The (10-10) face of rhombohedral SnPb3S4 (#166) (d_slab = 4.8 Å) was studied in r2SCAN meta-GGA, where its surface energy equals 0.3 J/m2.
In substituting for Ga in BaAu2GaGe (I-4m2) (20% In) was studied in SG4, where its density of states within about 0.4 eV of the Fermi level equals 0.487 states/eV per atom.
P substituting for O (next to 1 W) in wolframite-type MgWO4 (P2/c) (1 in 16) was studied in AM05 (remark: doubtful), where its calculated widest gap near the Fermi level equals 0.992 eV. Experiment gives MgWO4 (P2/c) an optical gap of 4.17 eV (at an unstated temperature, by ultraviolet–visible spectroscopy, on a sample made by solid-state reaction).
The (11-20) face of trigonal MnNaRb2H6 (#164) (d_slab = 11.9 Å) was studied in HSE06 hybrid DFT, where its distance between the film's outermost nuclei equals 11.00 Å and its shortest distance between two atoms equals 1.660 Å.
Within r²SCAN+D3(BJ), a neutral V(Se) center (site 1 of 3) in trigonal PtTiSe3Te (#156) (simulation box of 24 atoms) is found to have a mean outward shift of the defect site's first shell of neighbours of 0.330 Å and a largest shift of a host atom of 0.350 Å.
The (100) surface of Ga5P4Sb (I-4) (8.8 Å film) was studied in HSE06 hybrid DFT, where its calculated band gap equals 1.7 eV.
Within DFT (PBEsol), a (001) film of Ni2Pt (t ≈ 11 Å, outermost Ni atoms replaced with Fe) (remark: doubtful) is found to have a net moment of 1.0 μB/atom.
The (010) face of orthorhombic Ga2Zn2Au7 (#44) (d_slab = 6.2 Å) was studied in HSE06 hybrid DFT (remark: doubtful: the k-mesh, or the interpolation on it, may be too coarse), where its work function equals 4.5 eV.
Within r2SCAN meta-GGA, Cd substituting for In (next to 1 In and 11 Pd) in Pd13In3 (Amm2) (1 in 6) is found to have a substitution energy of 0.7 eV.
A neutral V(Sb) center in triclinic Sr2SbSnAs (#2) (30-site supercell, all Δμ = 0 relative to the elemental phases) was studied in PET-OMAD-S (machine-learned potential), where its defect formation energy equals 1.3 eV.
Within HSE06 hybrid DFT, orthorhombic SnPd5 (#65) is found to have a calculated band gap of 0.0 eV.
RbPbTlBr6 (P312) was studied in DFT (PBEsol), where its elastic constant C33 equals 8.30 GPa, its elastic constant C44 equals 4.58 GPa, its Poisson's ratio (Hill average) equals 0.359, its longitudinal speed of sound in a polycrystal equals 1.784 km/s, its transverse speed of sound in a polycrystal equals 0.838 km/s and its elastic Debye temperature equals 82.51 K.